HSE06 predicts that Ge₃S₅Se in Cm (+3% biaxial strain in the (001) plane) has a calculated energy gap of 1.01 eV.
r²SCAN+rVV10 gives Pt₃Zn in P4/mmm a density of states within about 0.2 eV of the Fermi energy of 0.863 states/eV per atom and an average vF of 4.456 10⁵ m/s.
revTPSS gives Sr₂CaMoO₆ in C2/m (remark: doubtful) a hole effective mass (harmonic mean over directions) of 3.229 mₑ.
BLYP predicts that MgHfIrGa in F-43m has a density of states within about 0.2 eV of the Fermi energy of 0.485 states/eV per atom and an average vF of 4.978 10⁵ m/s.
r2SCAN gives HfMoSi in Fmmm an atomic volume of 16.1 Å³/atom.
evGW@r²SCAN gives beta-gallium monoselenide a calculated direct band gap of 2.455 eV. In experiments on it, the smallest direct gap is 1.97 eV (powder, diffuse reflectance).
HSE06 gives manganese(II) metasilicate (MnSiO₃) in R-3 (-0.8% biaxial strain in the (0001) plane) a cell parameter a of 4.741 Å, a c of 14.41 Å, a crystallographic density Dx of 4.654 g/cc, a nearest-neighbor distance averaged over all atoms of 1.823 Å, a shortest center-to-vertex distance in the O coordination polyhedron of 1.765 Å and a distance from oxygen to the furthest atom in its first coordination sphere of 2.054 Å. In experiments on unstrained MnSiO3 (rhodonite, P-1), the density is 3.6 g/cm³ (specific gravity, natural gem mineral).
PBEsol predicts that CsPbIrH₆ in P3m1 has a conduction-band effective mass of 0.96 mₑ.